Computed values

At the r2SCAN level, monoclinic Mg2GeSiO6 in #9 (ε_[010] = +3.6%, uniaxial) shows a m_e* of 0.46 m_e.

According to LDA, trigonal Al3P2As in #156 has a m_e* of 0.32 m_e.

According to LDA, monoclinic YGa2N3 in #11 has a m_e* of 0.26 m_e.

According to GLLB-SC, monoclinic Ge4SSe3 in #6 has a m_e* of 0.27 m_e.

At the PBE level, tetragonal CaPbTi2O6 in #99 (ε_[110] = -0.75%, uniaxial) (remark: doubtful) shows a m_e* of 0.92 m_e.

At the LDA level, Pb2HfSnO6 in P4/m shows a m_e* of 0.28 m_e.

According to PBE, ZrTiO4 in P-4m2 (remark: doubtful) has a m_e* of 1.06 m_e.

At the LDA level, diopside (CaMgSi2O6) ((001)-plane biaxial strain: +2%, cell clamped out of plane) shows a m_e* of 0.44 m_e.

At the r2SCAN level, Sr2HfTiO6 in Pmm2 (+3% biaxial strain in the (010) plane, other dimensions held) (remark: doubtful) shows a m_e* of 1.75 m_e.

According to PBEsol, trigonal In2Ga2SSe3 in #156 (+1% equibiaxial strain in (0001)) has a m_e* of 0.11 m_e.

At the RPBE level, orthorhombic SrTiO3 in #62 (fixed SrHfO3 cell) shows a m_e* of 0.63 m_e. Experiment gives SrTiO3 (Pm-3m) an electron mass of 1.8 mₑ (roughly, a density-of-states mass, at light doping, below 9 K, from the electronic specific heat, on Nb-doped single crystals).

At the PBE level, orthorhombic SnSi3O8 in #44 shows a m_e* of 0.35 m_e.

At the PBE+D3(BJ) level, monoclinic Ge3Si3N8 in #6 shows a m_e* of 0.40 m_e.

At the WC level, cubic PbTiO3 in Pm-3m (remark: doubtful) shows a m_e* of 0.65 m_e.

At the PBE level, monoclinic Ga2Al2PAs3 in #8 (ε_[100] = -2%, uniaxial) shows a m_e* of 0.10 m_e.

At the LDA level, monoclinic Y2ScInN4 in #10 (-1.6% equibiaxial strain in (001)) shows a m_e* of 0.24 m_e.